Calculated properties

Li2C2 [Immm] by r²SCAN+rVV10 => B0 45 GPa; vs measured: bulk modulus 39 GPa (powder, synchrotron XRD in a diamond anvil cell)